First-principles data

* TaSiC2 [P6_3mc]: PBEsol unit-cell edge length a 3.188 Å, c lattice constant 11.04 Å
* BiSb3S2Te4 [Cm], neutral sulfur monovacancy (next to 3 Sb), 30-atom cell: PBE+D3(BJ) average outward movement of the atoms coordinating the defect site -0.075 Å, largest atomic shift in the host crystal 0.114 Å
* HfZrSi2O8 [I-4m2]: PBEsol density 5.811 g cm⁻³, ⟨dNN⟩ 1.713 Å, unit-cell edge length a 6.590 Å, c lattice constant 5.973 Å, avg. distance from Zr to its 8 NNs 2.194 Å, avg. distance from Hf to its 8 NNs 2.179 Å
* SnSi6C7 [R3m]: PET-OMat-S (machine-learned potential) GH 157.1 GPa, isotropic Young's modulus in the Voigt–Reuss–Hill (VRH) scheme 367.9 GPa, elastic constant C11 406.8 GPa, elastic constant C12 87.42 GPa, elastic constant C13 52.08 GPa, elastic constant C33 481.3 GPa
* Al2AsSb(11-20) surface [R3m], 10.5 Å film: optB88-vdW (remark: doubtful: it includes the strain energy of another functional's geometry) surface energy σ 0.72 J/m²
* GeSn2N4(010) surface [P2_1/m], 5.0 Å film: r2SCAN+D3(BJ) work function φ 5.80 eV
* Mg3Zn3S5Se [P3m1]: PBE0 calculated maximum bandgap in the neighbourhood of the Fermi energy 3.709 eV, calculated HOMO-LUMO gap 3.709 eV
* Mg2Zn3O5 [Imm2], N substituting for O (next to 3 Mg and 1 Zn), 10% N: r2SCAN (remark: doubtful) largest local magnetic moment (spin contribution) 0.547 Bohr magnetons
* HfSSe [C2/m], 2D slab, 2 layers: PBE+D3(BJ) ionization energy 5.76 eV
* monoclinic KO3Cl: LDA cell volume per atom 15.6 Å^3/atom; vs observed: volume 17.05 Å³/atom (diffraction)
* β-Ge3N4(0001) surface, 6.2 Å film: HSE06+D3(BJ) ionization energy 7.01 eV
* BeGeAsP [Pm]: LDA electronic density of states near the Fermi level (within about 0.4 eV) 0.063 states/eV per atom